DFT results

| compound | symmetry | system | theory | remark | result | experiment |
|---|---|---|---|---|---|---|
| NbRh2Pt | P4/mmm | - | rev-vdW-DF2 | - | mean density of states in a window of roughly ±0.2 eV centred on E_F 0.657 states/eV per atom; average band velocity magnitude at E_F 3.831 10⁵ m/s | - |
| MgGa2SeSTe2 | P1 | - | r2SCAN | - | static ε_r 9.5 | - |
| Ca2Li2HfSe5 | C2/m | - | MACE-MPA-0+D3(BJ) (machine-learned potential) | - | bulk elastic modulus 49 GPa | - |
| AlN | P42/mnm | +2% biaxial strain in the (110) plane | MEAM (force field) | doubtful: it relaxed to a cell whose proportions differ from the given one's by over 8% | V/N 11.0 Å3/atom | unstrained AlN (P63mc): volume = 10.43 Å³/atom (diffraction) |
| ordered PbSe0.2Te0.8 | C2/m | (010) plane strained biaxially by +2% | GFN1-xTB (tight binding) | - | energy difference ΔE with respect to the unstrained lattice 12.28 meV/atom; average in-plane stress (σ_xx + σ_yy)/2 (tensile > 0) 3.255 GPa | - |
| rhombohedral boron nitride | - | ε_[11-20] = -2%, uniaxial | LDA | - | V/N 8.5 Å3/atom | unstrained BN (F-43m): volume = 5.91 Å³/atom (diffraction) |
| NbCo2Cu | P4/mmm | - | PBEsol | - | formation energy -0.11 eV per atom | - |
| TlInSeCl6 | I-4 | - | HSE06 | - | calculated smallest valence-to-conduction band gap at the same k-point 3.152 eV | - |
| KNa2RbAg2Bi2 | Pm | - | r2SCAN | doubtful: the cell and its end members may not have kept one structure | mixing energy relative to K3RbAg2Bi2 and Na3RbAg2Bi2 in the Pm structure 18.33 meV/atom | - |
| Bi2O2Te (bismuth oxytelluride) | I4/mmm | (001) plane strained biaxially by -0.8% | MACE-MPA-0 (machine-learned potential) | - | energy difference ΔE with respect to the unstrained lattice 1.321 meV/atom; average in-plane stress (σ_xx + σ_yy)/2 (tensile > 0) -1.298 GPa | - |
| Li2CdIn | F-43m | - | PBEsol | - | calculated band gap 0.00 eV | - |
| Zr2Ti2Se7S | Cm | - | r²SCAN+D3(BJ) | - | mean separation ⟨d⟩ between sulfur and its 3 closest neighbors 2.475 Å; mean separation ⟨d⟩ between selenium and its 3 closest neighbors 2.624 Å | - |
| CrCdAlF6 | P312 | using the CrCdInF6 cell parameters | DD-RSH-CAM | - | calculated band gap 6.20 eV | - |
| MgPt2Sn | I4/mmm | - | MACE-MPA-0 (machine-learned potential) | doubtful: it relaxed to a cell whose proportions differ from the given one's by over 8% | single-crystal elastic constant C44 44.05 GPa; Poisson's ratio (Hill) 0.396; longitudinal wave velocity of the polycrystalline aggregate 3.515 km s⁻¹; polycrystalline shear wave velocity 1.459 km s⁻¹; Debye temperature from elastic constants 189.9 K | - |
| TiSn | P63/mmc | using the TiGe cell parameters | vdW-DF-C09 | - | mean density of states in a window of roughly ±0.2 eV centred on E_F 0.683 states/eV per atom; average band velocity magnitude at E_F 2.822 10⁵ m/s | - |
| V2GaC MAX phase | - | ε_[11-20] = +3.6%, uniaxial | PET-OMat-S (machine-learned potential) | - | V/N 12.2 Å3/atom | - |